Formula, Symmetry, System, Functional, Remark, Result, expt.
C10H8Br2F2N2Pt, "P-1, No. 2", under 0.5 GPa, rVV10, -, calculated E_gap 2.0 eV, -
Mn1 Se4 Ti1, "C2/m, No. 12", -, rVV10, -, frequency of the lowest Γ-point optical mode (negative values denote imaginary frequencies) -46.33 cm^-1, -
As1 Bi1 Cd1 O5, "P-1, No. 2", -3% (001) biaxial strain, DFT (r2SCAN), -, cell volume per atom 14 Å3/atom, -
Ta2WCo9, R3m, -, DFT (r2SCAN), -, formation energy from the elements 0.0 eV per atom, -
Au1 In2, "Pnma, No. 62", -, PET-OMat-S (machine-learned potential), -, cell volume per atom 24 Å3/atom, Au1 In2 (Fm-3m): volume 22.91 Å³/atom (diffraction)
At1 I3 Si1, "Pmn21, No. 31", under 4 GPa, r2SCAN+D3(BJ), -, average electron effective mass 0.50 m0, -
α-WCl6, -, under 6 GPa, r2SCAN+rVV10, -, direction-averaged hole mass m_h (harmonic mean) 0.605 m0, -
Ag4 Ba1 Y1, "F-43m, No. 216", -, PET-OMAD-S (machine-learned potential), -, frequency of the lowest Γ-point optical mode (negative values denote imaginary frequencies) 67.68 cm^-1, -
Cd3 Mg3 S4 Se2, "P3m1, No. 156", -1.5% (0001) biaxial strain, GAM, -, cell volume per atom 26 Å3/atom, -
HfTa2Pt2S10, C2/m, at 1.5 GPa, r2SCAN+D3(BJ), -, reflectivity at 589 nm 37.60 %; refractive index n (λ = 589 nm) 3.222; k (589 nm) 1.682; refractive index n (λ = 193 nm) 2.074; k (193 nm) 1.578, -
Hg1 Mg2 Ti1, "P4/mmm, No. 123", -, PBEsol+DMFT, -, largest persistent d-electron local moment in the paramagnet 1.065 μB; highest instantaneous on-site magnetic moment of the d electrons 2.064 μB; mass enhancement factor 1.948, -
S2 Sn1, "R-3m, No. 166", -, HSE06+D3(BJ), -, "calculated direct gap E_g,dir 2.200 eV", S2 Sn1 (P-3m1): smallest direct gap 2.88 eV (optical measurement)
Cs3 Na1 Te4, "Immm, No. 71", -, AM05, doubtful: the gap is so narrow that the bands may be inverted, average electron effective mass 0.27 m0, -
C1 I2 Se4, "Pna21, No. 33", under 6 GPa, r2SCAN+D3(BJ), -, average electron effective mass 0.36 m0, -
Al2 Ge1 O2, "I4/mmm, No. 139", fixed Sc2GeO2 cell, DFT-PBEsol, -, electronic density of states near the Fermi level (within about 0.2 eV) 0.313 states/eV per atom, -
Au1 Pd1 Ti1, "I4mm, No. 107", -, SevenNet-l3i5 (machine-learned potential), -, incompressibility 153 GPa, -